DFT (r2SCAN) run on Be35MnSe36 in Cm finished: volumetric mass density = 4.11 g/cc, ΔE vs. competing phases = 89 meV atom⁻¹, cohesive energy (E_coh) = 4.00 eV/atom
DFT (r2SCAN) run on Zr8C3N4 in I4/mmm finished: magnetic moment = 0.00 μB/atom
DFT (r2SCAN) run on NbAu3 in P4/mmm finished: atomic volume = 17.5 Å^3/atom
hybrid DFT (HSE06) run on LaNbN2 in P63/mmc finished: calculated Eg = 0.00 eV
hybrid DFT (HSE06) run on BaTm2Te4 in Pnma (remark: 4f levels left out) finished: calculated Eg = 1.35 eV
r2SCAN+rVV10 run on Ba2YAlTe5 in Cmc21 finished: volumetric mass density = 5.35 g/cc, ΔE vs. competing phases = 0 meV atom⁻¹, cohesive energy (E_coh) = 4.39 eV/atom
DFT (r2SCAN) run on Ti3CSb (010) in Cmcm finished: work function φ = 4.45 eV
r2SCAN, at 300 K with vibrations run on zircon-type LuVO4 in I41/amd finished: vibrationally corrected r²SCAN volume at 300 K = 12.83 Å^3/atom; vs measured: volume 12.80 Å³/atom (298 K, diffraction)
r2SCAN+rVV10 run on LuIn7Se20 (10-1) in Cm (remark: may be polar) finished: E_surf = 0.22 J/m²
RPBE run on Cs2Pd2Cd in R-3m, (0001) surface finished: Ead of H using RPBE = 0.13 eV, Ead of S using RPBE = -1.103 eV, DFT-RPBE ΔΔE_ads(H − S) = 1.23 eV
r2SCAN+rVV10 run on Sr5Cr5O14 in R-3m finished: shear elastic modulus = 72 GPa, E-modulus = 183 GPa
DFT (r2SCAN) run on T′-La2CuO4 (103) in I4/mmm finished: E_surf = 0.89 J/m²
DFT (r2SCAN) run on ThCoSi2 in Cmcm finished: magnetic moment = 0.00 μB/atom
r2SCAN+rVV10 run on CaCd3S4 (100) in P-43m finished: E_surf = 0.72 J/m²
DFT (r2SCAN) run on HoMoC2 in Pnma finished: atomic volume = 12.8 Å^3/atom
DFT (r2SCAN) run on K2Sn2Se5 in C2/c, neutral Se vacancy defect (Vac_Se) finished: vacancy-induced change in total magnetic moment = 0.00 μB